{"formula": "SbFeO2F2", "sg": "No. 15", "case": "-1% biaxial strain in the (100) plane", "xc": "DFT-LDA", "calculated smallest valence-to-conduction band gap at the same k-point [eV]": 0.724}
{"formula": "ZrPtS2Se2", "sg": "Pm", "xc": "r2SCAN0", "calculated smallest valence-to-conduction band gap at the same k-point [eV]": 2.205}
{"formula": "Cd2SnSiN4", "sg": "No. 7", "case": "+3% shear strain between [010] and [001]", "xc": "DFT (PBE)", "calculated smallest valence-to-conduction band gap at the same k-point [eV]": 0.581}
{"formula": "BeGeS3", "sg": "No. 160", "case": "-2.4% biaxial strain in the (0001) plane", "xc": "DFT (PBEsol)", "calculated smallest valence-to-conduction band gap at the same k-point [eV]": 1.053}
{"formula": "B5P3As2", "sg": "R3m", "xc": "r2SCAN meta-GGA", "calculated smallest valence-to-conduction band gap at the same k-point [eV]": 2.939}
{"formula": "BaSrHf2O6", "sg": "Imm2", "case": "at 5 GPa", "xc": "LAK", "calculated smallest valence-to-conduction band gap at the same k-point [eV]": 4.827}
{"formula": "SnGeO4", "sg": "No. 166", "xc": "HSE06@PBE", "calculated smallest valence-to-conduction band gap at the same k-point [eV]": 3.968}
{"formula": "Cu3AsS4", "sg": "No. 31", "xc": "PBEsol0", "calculated smallest valence-to-conduction band gap at the same k-point [eV]": 1.706, "measured": "smallest direct gap 1.44 eV (optical and photocurrent spectra)"}
{"formula": "ditantalum pentoxide (Ta2O5)", "sg": "No. 12", "case": "+1.6% uniaxial strain along [010]", "xc": "HSE06@PBE", "calculated smallest valence-to-conduction band gap at the same k-point [eV]": 5.069, "measured": "unstrained Ta2O5 (Amm2): band gap 4.0 eV (powder, diffuse reflectance)"}
{"formula": "HgCd2STe2", "sg": "P3m1", "xc": "r2SCAN meta-GGA", "remark": "doubtful: the gap is so narrow that the bands may be crossed or inverted", "calculated smallest valence-to-conduction band gap at the same k-point [eV]": 0.080}
{"formula": "CuAu-ordered GaAlN2", "case": "+1.5% shear strain between [110] and [001]", "xc": "HSE06@PBE", "calculated smallest valence-to-conduction band gap at the same k-point [eV]": 4.160}
{"formula": "ScAl3N4", "sg": "No. 8", "case": "-1% biaxial strain in the (100) plane", "xc": "r2SCAN meta-GGA", "calculated smallest valence-to-conduction band gap at the same k-point [eV]": 4.231}
{"formula": "La2SSe2", "sg": "No. 187", "xc": "PBE+D4", "calculated smallest valence-to-conduction band gap at the same k-point [eV]": 1.424}
{"formula": "CdGeSb2Te5", "sg": "No. 156", "case": "+2% biaxial strain in the (0001) plane, other dimensions held", "xc": "rev-vdW-DF2", "calculated smallest valence-to-conduction band gap at the same k-point [eV]": 0.338}
{"formula": "Cu4ClI3", "sg": "No. 8", "case": "at 0.5 GPa", "xc": "HSE03", "calculated smallest valence-to-conduction band gap at the same k-point [eV]": 2.099}
{"formula": "YOI", "sg": "P4/nmm", "xc": "HSE06@PBE", "calculated smallest valence-to-conduction band gap at the same k-point [eV]": 4.710}